Computed values

| Formula | Space group | Case | Theory | Remark | Result | lab value |
|---|---|---|---|---|---|---|
| Cd3Hg3S5Te | P3m1 | neutral cadmium-site vacancy (site 2 of 3), calculated in a cell of 36 atoms | hybrid DFT (HSE06) | - | calculated largest gap near EF 0.484 eV | - |
| double perovskite Sr2CoTeO6 | - | chromium substituting for cobalt, 1 in every 4 substituted | r²SCAN+rVV10 | doubtful | calculated largest gap near EF 0.504 eV | - |
| Sn6SiO8 | I-4m2 | selenium substituting for tin, 1 in every 12 substituted | hybrid DFT (HSE06) | - | calculated largest gap near EF 1.803 eV; calculated ε(lowest unoccupied) − ε(highest occupied) 1.803 eV | - |
| La2TaNbO8 | P2 | phosphorus substituting for oxygen (site 1 of 4), 6.25% P doping | GW (G0W0@r²SCAN) | - | calculated largest gap near EF 1.390 eV; calculated ε(lowest unoccupied) − ε(highest occupied) 1.373 eV | - |
| Bi2TeO5 | Aem2 | - | N12-SX | - | calculated largest gap near EF 3.301 eV; calculated ε(lowest unoccupied) − ε(highest occupied) 3.301 eV | band gap 3.21 eV |
| magnesium chromate | C2/m | neutral magnesium-site vacancy (site 2 of 2), calculated in a cell of 24 atoms | TM | doubtful | calculated largest gap near EF 1.713 eV | - |
| β-WSnO4 | - | aluminum substituting for tin, 1 in every 4 substituted | DFT-PBEsol | - | calculated largest gap near EF 1.926 eV; calculated ε(lowest unoccupied) − ε(highest occupied) 1.168 eV | undoped WSnO4 (β, cubic, P213): band gap 2.6 eV |
| Hf2SnGeO8 | Cmm2 | - | DD-r²SCANH+SOC | - | calculated largest gap near EF 5.397 eV; calculated ε(lowest unoccupied) − ε(highest occupied) 5.397 eV | - |
| Pb2CdS2Se | I4/mmm | phosphorus substituting for sulfur, 5.56% P doping | hybrid DFT (HSE06) | - | calculated largest gap near EF 0.308 eV; calculated ε(lowest unoccupied) − ε(highest occupied) 0.000 eV | - |
| InSiTe3 | P-31m | platinum substituting for indium, 1 in every 6 substituted | HSE06+D3(BJ) | - | calculated largest gap near EF 0.905 eV; calculated ε(lowest unoccupied) − ε(highest occupied) 0.000 eV | - |
| WMo2S6 | - | scandium substituting for tungsten in a sheet, 1 in every 4 substituted | hybrid DFT (HSE06) | - | calculated largest gap near EF 0.891 eV; calculated ε(lowest unoccupied) − ε(highest occupied) 0.000 eV | - |
| CaTi2O4-type magnesium aluminate | - | cobalt substituting for aluminum, 1 in every 20 substituted | DFT-PBEsol | doubtful | calculated largest gap near EF 2.201 eV | - |
| K2BaCd2Te4 | P-1 | mercury substituting for cadmium, 1 in every 6 substituted | DFT-PBEsol | - | calculated largest gap near EF 1.012 eV; calculated ε(lowest unoccupied) − ε(highest occupied) 1.012 eV | - |
| silica | C2/m | carbon substituting for oxygen (site 8 of 8), 1 in every 24 substituted | DFT (r2SCAN) | - | calculated largest gap near EF 3.177 eV; calculated ε(lowest unoccupied) − ε(highest occupied) 3.177 eV | undoped SiO2 (amorphous, fused silica): band gap 9.0 eV (298 K) |
| Mg4SSe3 | Pmn21 | arsenic substituting for sulfur, 1 in every 8 substituted | DFT (r2SCAN) | - | calculated largest gap near EF 2.160 eV; calculated ε(lowest unoccupied) − ε(highest occupied) 0.818 eV | - |
| GdTl9Te6 | I4/m | Hg substituting for Tl (9-fold site), 1 in 18 | HSE06+SOC | - | calculated largest gap near EF 0.397 eV; total magnetization of the cell 12.98 Bohr magnetons; maximum atom-resolved spin moment 6.851 Bohr magnetons; maximum absolute site-resolved orbital moment m_orb 0.013 Bohr magnetons | - |
| NaZnP | P63/mmc | aluminum substituting for zinc, 1 in every 8 substituted | hybrid DFT (HSE06) | doubtful: a missing or small moment may come from starting with too little spin, or none | calculated largest gap near EF 1.312 eV; total magnetization of the cell 0.000 Bohr magnetons; maximum atom-resolved spin moment 0.000 Bohr magnetons | - |
| cubic perovskite strontium titanate | - | - | DD-PBE0 | - | calculated largest gap near EF 3.182 eV; calculated ε(lowest unoccupied) − ε(highest occupied) 3.182 eV | band gap 3.2 eV (298 K) |
| ilmenite-type nickel titanate | - | manganese substituting for titanium, 25% Mn doping | HISS | not the ground state | calculated largest gap near EF 4.125 eV; calculated ε(lowest unoccupied) − ε(highest occupied) 4.125 eV; total magnetization of the cell 11 Bohr magnetons; maximum atom-resolved spin moment 2.839 Bohr magnetons | - |
| BaAg2SiS3Se | Cm | Cl substituting for Se, 1 in 4 | DFT-PBEsol | - | calculated largest gap near EF 0.511 eV; calculated ε(lowest unoccupied) − ε(highest occupied) 0.000 eV | - |
| SrRuCoO6 | P312 | neutral F interstitial, 27-atom cell | hybrid DFT (HSE06) | doubtful | calculated largest gap near EF 0.913 eV; calculated ε(lowest unoccupied) − ε(highest occupied) 0.913 eV; total magnetization of the cell 2 Bohr magnetons; maximum atom-resolved spin moment 1.259 Bohr magnetons | - |
| Mg2HgZnTe4 | Pm | - | hybrid DFT (HSE06) | - | calculated largest gap near EF 1.488 eV; calculated ε(lowest unoccupied) − ε(highest occupied) 1.488 eV | - |
| Hg2Zn2Se3Te | P-4m2 | magnesium substituting for zinc, 1 in every 8 substituted | r²SCANh | - | calculated largest gap near EF 0.679 eV; calculated ε(lowest unoccupied) − ε(highest occupied) 0.679 eV | - |
| hafnon (hafnium silicate) | - | sodium substituting for hafnium, 25% Na doping | DFT (LDA) | - | calculated largest gap near EF 4.445 eV; calculated ε(lowest unoccupied) − ε(highest occupied) 0.000 eV | undoped HfSiO4 (amorphous): band gap 6.0 eV |
| Ga7AlN5P3 | Pm | As substituting for N (site 1 of 5), 1 in 10 | hybrid DFT (HSE06) | - | calculated largest gap near EF 0.256 eV; calculated ε(lowest unoccupied) − ε(highest occupied) 0.256 eV | - |
| LaBi2AlO6 | R3 | neutral bismuth-site vacancy (site 1 of 2), calculated in a cell of 30 atoms | hybrid DFT (HSE06) | - | calculated largest gap near EF 2.376 eV; calculated ε(lowest unoccupied) − ε(highest occupied) 0.000 eV | - |
| HfVO4 | C2/m | aluminum substituting for vanadium, 1 in every 6 substituted | DFT (r2SCAN) | doubtful | calculated largest gap near EF 1.388 eV | - |
| 2H-molybdenum disulfide | - | platinum substituting for molybdenum, 1 in every 8 substituted | MS-B86bl | - | calculated largest gap near EF 0.358 eV; calculated ε(lowest unoccupied) − ε(highest occupied) 0.358 eV | - |
| Ba2CuO2F | R-3m | nickel substituting for copper, 1 in every 7 substituted | hybrid DFT (HSE06) | doubtful: the k-points may have missed a band edge, or a crossing of bands | calculated largest gap near EF 3.422 eV; calculated ε(lowest unoccupied) − ε(highest occupied) 3.422 eV | - |
| CaAlB3O7 | Cmme | - | MGGAC | - | calculated largest gap near EF 6.282 eV; calculated ε(lowest unoccupied) − ε(highest occupied) 6.282 eV | - |
| 6H-zinc sulfide | - | selenium substituting for zinc (site 2 of 3), 1 in every 18 substituted | CAM-B3LYP | doubtful: the cell isn't fully relaxed | calculated largest gap near EF 5.038 eV; calculated ε(lowest unoccupied) − ε(highest occupied) 5.038 eV | undoped ZnS (6H, P63mc): band gap 3.84 eV |
| ScInGaN3 | P3m1 | neutral scandium-site vacancy (site 1 of 2), calculated in a cell of 36 atoms | r²SCAN-L | doubtful: the moment doesn't fit the electron count, so bands are partly filled on this k-mesh | calculated largest gap near EF 0.345 eV; calculated ε(lowest unoccupied) − ε(highest occupied) 0.000 eV | - |